{"compound": "IrBiS", "space_group": "P213", "system": "-2.4% uniaxial strain along [001]", "method": "HSE06 hybrid DFT", "density [g/cm³]": 12.58, "mean distance to the nearest neighbour [Å]": 2.478, "shortest distance from S to its first shell of neighbours [Å]": 2.415, "longest distance from S to its first shell of neighbours [Å]": 2.603, "mean transverse strain [%]": 0.503, "experiment": "unstrained IrBiS (pyrite type, P213): density = 12.41 g/cm³ (298 K, ordered, X-ray density)"}
{"compound": "PbCO3", "space_group": "Pmmn, No. 59", "method": "HSE06+BSE", "binding energy of the lowest direct exciton [eV]": 0.936, "energy of the lowest bright exciton [eV]": 4.690, "onset of strong absorption (10 per μm) [eV]": 4.666, "reflectance at 589 nm [%]": 14.40, "refractive index at 589 nm": 2.223, "experiment": "PbCO3 (cerussite, Pnma): refractive index = 2.08 (at 589 nm)"}
{"compound": "Al3Ag3Zr2Sc", "space_group": "Amm2, No. 38", "method": "HSE06 hybrid DFT", "volume [Å³/atom]": 18.8}
{"compound": "AuCl3", "space_group": "P2_1/c, No. 14", "system": "-1% uniaxial strain along [100]", "method": "HSE06+D3", "calculated smallest direct gap [eV]": 2.697, "energy relative to the unstrained cell [meV/atom]": 0.223, "uniaxial stress, positive in tension [GPa]": -0.118}
{"compound": "PtWTiSi3", "space_group": "Amm2, No. 38", "method": "optB88-vdW", "density of states within about 0.2 eV of the Fermi level [states/eV per atom]": 0.576}
{"compound": "TiZrHf2Si4", "space_group": "Pm, No. 6", "system": "-4.5% uniaxial strain along [100]", "method": "revTPSS", "density of states within about 0.2 eV of the Fermi level [states/eV per atom]": 0.247}
{"compound": "Ga2Ni3IrCo2", "space_group": "P-4m2, No. 115", "method": "r2SCAN meta-GGA", "net magnetic moment [μB/atom]": 0.58}
{"compound": "Bi2Se3", "space_group": "R-3m", "method": "r2SCAN meta-GGA", "remark": "doubtful: the average over energy may be far from the value at the Fermi level itself, and can even change the other way", "density of states within about 0.2 eV of the Fermi level [states/eV per atom]": 0.201}
{"compound": "AlTa2HfC4", "space_group": "P1, No. 1", "method": "r2SCAN meta-GGA", "volume [Å³/atom]": 11.1}
{"compound": "inverse Heusler Fe2CoSi", "space_group": "F-43m", "method": "PBEsol+SOC", "net magnetic moment [μB/atom]": 1.22, "experiment": "saturation moment per atom = 1.248 μB (inverse Heusler Xa (Hg2CuTi type))"}
{"compound": "CdS", "space_group": "P4_2/mnm, No. 136", "method": "HSE06 hybrid DFT", "formation energy [eV/atom]": -0.71, "experiment": "CdS (α (hexagonal), P63mc): formation enthalpy = -0.84 eV/atom (298 K)"}
{"compound": "ZnSn3O4", "space_group": "Amm2, No. 38", "method": "r2SCAN+rVV10", "volume [Å³/atom]": 17.1}
{"compound": "InSbS3", "space_group": "P3m1, No. 156", "method": "RPA@r2SCAN", "formation energy [eV/atom]": -0.54}
{"compound": "Ga8CoLa2", "space_group": "P4/mmm, No. 123", "method": "r2SCAN meta-GGA", "density [g/cm³]": 6.850, "mean distance to the nearest neighbour [Å]": 2.807, "lattice constant a [Å]": 4.343, "lattice constant c [Å]": 11.49, "mean distance from the La site to its 12 nearest neighbours [Å]": 3.106}
{"compound": "Zn2Au3AgMg2Sr2", "space_group": "C2, No. 5", "method": "r2SCAN meta-GGA", "density of states within about 0.2 eV of the Fermi level [states/eV per atom]": 0.427}
{"compound": "Zr2LaKO6", "space_group": "Amm2, No. 38", "method": "DFT (PBEsol)", "remark": "doubtful", "mean electron effective mass [m_e]": 0.70}
{"compound": "Ni2Ag2TeO6", "space_group": "C2/m, No. 12", "method": "HSE12s", "net magnetic moment [μB/atom]": 0.36}
{"compound": "CuCo6Ti5", "space_group": "Immm, No. 71", "system": "-3% uniaxial strain along [001]", "method": "HSE06 hybrid DFT", "density of states within about 0.4 eV of the Fermi level [states/eV per atom]": 0.383, "energy relative to the unstrained cell [meV/atom]": 8.262, "uniaxial stress, positive in tension [GPa]": -6.834}
{"compound": "Bi3InS2Te4", "space_group": "R3m", "method": "r2SCAN+D3(BJ)", "calculated smallest direct gap [eV]": 0.581}
{"compound": "CaHfO3", "space_group": "R-3", "method": "DFT (PBEsol)", "mean electron effective mass [m_e]": 0.49}
{"compound": "Hf2Ge", "space_group": "I4/mcm, No. 140", "system": "+1.6% biaxial strain in the (110) plane", "method": "r2SCAN+SOC", "volume [Å³/atom]": 19.6}
{"compound": "Al3Ir2RuSc3", "space_group": "P-62m, No. 189", "method": "PET-OMAD-S (machine-learned potential)", "bulk modulus [GPa]": 134}
{"compound": "AlMn3Ta2", "space_group": "P4/mmm, No. 123", "system": "-3.6% biaxial strain in the (110) plane", "method": "rMS-RPBEl", "volume [Å³/atom]": 13.0}
{"compound": "Ni7PtCuFe3", "space_group": "Pmmm, No. 47", "method": "DFT (PBEsol)", "bulk modulus [GPa]": 222}
{"compound": "SrBa3Ge2O6", "space_group": "P-3m1, No. 164", "method": "rSCAN", "hole mass (harmonic mean over directions) [m_e]": 1.022}
{"compound": "Sc3Mn2IrSnGe2", "space_group": "Amm2", "method": "MACE-MPA-0 (machine-learned potential)", "volume [Å³/atom]": 17.6}
{"compound": "stannite-type SnCdCu2Te4", "system": "+2.4% biaxial strain in the (110) plane", "method": "r2SCAN meta-GGA", "volume [Å³/atom]": 31.2}
{"compound": "W3ZrS7Te", "space_group": "P3m1", "system": "+1.6% biaxial strain in the (0001) plane, other dimensions held", "method": "r2SCAN+D3(BJ)", "density of states within about 0.4 eV of the Fermi level [states/eV per atom]": 0.168, "energy relative to the unstrained cell [meV/atom]": 7.726, "mean in-plane stress, positive in tension [GPa]": 3.857}
{"compound": "Bi2Sb2Se3Te3", "space_group": "R-3m, No. 166", "system": "R-3m order with 0% unlike pairs", "method": "HSE06+D3(BJ)", "calculated band gap [eV]": 0.55}
{"compound": "Nb3ScYC4", "space_group": "Cm, No. 8", "system": "+1.2% biaxial strain in the (001) plane", "method": "r2SCAN meta-GGA", "density of states within about 0.2 eV of the Fermi level [states/eV per atom]": 0.331, "energy relative to the unstrained cell [meV/atom]": 5.259, "mean in-plane stress, positive in tension [GPa]": 5.041}
{"compound": "HfAlScMgO6", "space_group": "R3, No. 146", "method": "DFT (PBEsol)", "formation energy [eV/atom]": -3.30}
{"compound": "Sn3Ge5Si6", "space_group": "Cm, No. 8", "method": "DFT (PBEsol)", "density of states within about 0.4 eV of the Fermi level [states/eV per atom]": 0.115}